Calculated properties

tetradymite-type Bi₂Te₂Se, Sc_Bi defect, on 1 of 14 sublattice sites / r2SCAN+rVV10 / substitutional energy: -3.2 eV
AuAg8 (I4/mmm), (110) surface, 12.2 Å film / hybrid DFT (HSE06) / calculated band-gap energy: 0.0 eV
ZnGaNO (Pmc2₁), neutral Zn_Ga defect, 32 atoms per supercell / DFT (LDA) (remark: doubtful) / net spin magnetic moment per cell: 0.351 Bohr magnetons / largest local spin magnetic moment μ_spin: 0.048 Bohr magnetons
trirutile zinc tantalate, Zr_Ta defect, on 1 of 8 sublattice sites / DFT (r2SCAN) / cell length a: 4.753 Å / unit cell dimension c: 9.248 Å / mean dopant–neighbour distance over the 6 closest atoms: 2.084 Å / relative change in mean atomic volume: 1.235 %
Sr₃Co₂O₄Cl₂(101) slab (I4/mmm), 11.4 Å slab / DFT-PBEsol / surface energy: 0.9 J/m2
HgTeSe₂, As_Se defect in a sheet, on 1 of 24 sublattice sites / DFT (LDA) / electron affinity: 5.4 eV
potassium fluoride (Pm-3m) / DFT (r2SCAN) / E_f: -2.9 eV atom⁻¹ [measured: KF (Fm-3m): formation enthalpy -567 kJ/mol (298.15 K, National Bureau of Standards evaluated thermochemical data)]
Ca₂MgAu₃Al₄ (C222) / HISS / density of states N(E) averaged over approximately EF ± 0.4 eV: 0.409 states/eV per atom
CoNiCu₃(11-20) slab (R3m), 5.0 Å slab / DFT-PBEsol / density of states N(E) averaged over approximately EF ± 0.2 eV: 0.956 states/eV per atom / electron spin polarization in an energy window around EF: -51.50 % / largest local spin magnetic moment μ_spin: 1.857 Bohr magnetons
InGa₂As₂Sb (I-4m2), Mg_Ga defect, on 1 of 10 sublattice sites / DFT-PBEsol (remark: doubtful) / substitutional energy: 0.2 eV
Co₂Pt₃Cu(101) slab (P4/mmm), 10.4 Å slab / hybrid DFT (HSE06) / density of states N(E) averaged over approximately EF ± 0.2 eV: 0.321 states/eV per atom / electron spin polarization in an energy window around EF: -16.84 % / largest local spin magnetic moment μ_spin: 2.398 Bohr magnetons
Zr₅Cu₂Al(100) slab (I4/mmm), 4.3 Å slab / DFT-PBEsol / surface energy: 1.7 J/m2
Sc₃SiC (Pm-3m), neutral Si_C defect, relative to the pure elements, supercell of 35 atoms / hybrid DFT (HSE06) (remark: doubtful: it includes the strain energy of another functional's geometry) / formation energy E_f: 4.1 eV
Mn2Au3Al (P4mm), neutral Al vacancy, 24-atom cell, from the pure elements / hybrid DFT (HSE06) (remark: doubtful: it includes the strain energy of another functional's geometry) / formation energy E_f: 0.7 eV
Ti4Fe5Al (P4/mmm) / SevenNet-l3i5 (machine-learned potential) / G_VRH: 73.98 GPa / Hill-averaged Young's modulus: 198.9 GPa / elastic stiffness constant C11: 343.0 GPa / elastic stiffness constant C12: 147.7 GPa / elastic stiffness constant C13: 142.2 GPa / elastic stiffness constant C33: 364.4 GPa
Ba₂LaHfO₆ (C2/m), Sc_Hf defect, on 1 of 4 sublattice sites / DFT (r2SCAN) / cell length a: 10.65 Å / length of lattice vector b: 6.138 Å / unit cell dimension c: 6.217 Å / mean dopant–neighbour distance over the 6 closest atoms: 2.104 Å / relative change in mean atomic volume: -0.296 %
V₇Pt(100) slab (I4/mmm), 4.2 Å slab / hybrid DFT (HSE06) (remark: doubtful: it includes the strain energy of another functional's geometry) / surface energy: 2.9 J/m2
Sc2S3 (P-3m1), sheet, 3 layers / HSE06+D3 / average nearest-neighbor distance: 2.519 Å / thickness excluding van der Waals radii: 24.23 Å / mean interlayer spacing ⟨d⟩: 9.199 Å
ZrNb₂MoS₈ (P3m1), neutral V_S defect (site 6 of 8), 36 atoms per supercell / r2SCAN+rVV10 / mean outward relaxation of the nearest neighbours around the defect: 0.350 Å / displacement d_max of the most displaced host atom: 1.396 Å
RbSmSe₂(11-20) slab (R-3m), 4.3 Å slab / r2SCAN+SOC / largest local spin magnetic moment μ_spin: 5.033 Bohr magnetons
Mn₂CoZn(110) slab (F-43m), 8.0 Å slab / DFT-PBEsol (remark: doubtful) / workfunction: 4.5 eV
Ni5CuAl4 (P4/mmm), (101) surface, 11.3 Å film / DFT (r2SCAN) / surface energy: 2.5 J/m2
gamma-zirconium monohydride(101) slab (P4₂/mmc), 10.8 Å slab / DFT-PBEsol / surface energy: 1.7 J/m2
MgCdSSe(110) slab (P4/mmm), 8.2 Å slab / PBEsol+D3(BJ) / workfunction: 5.0 eV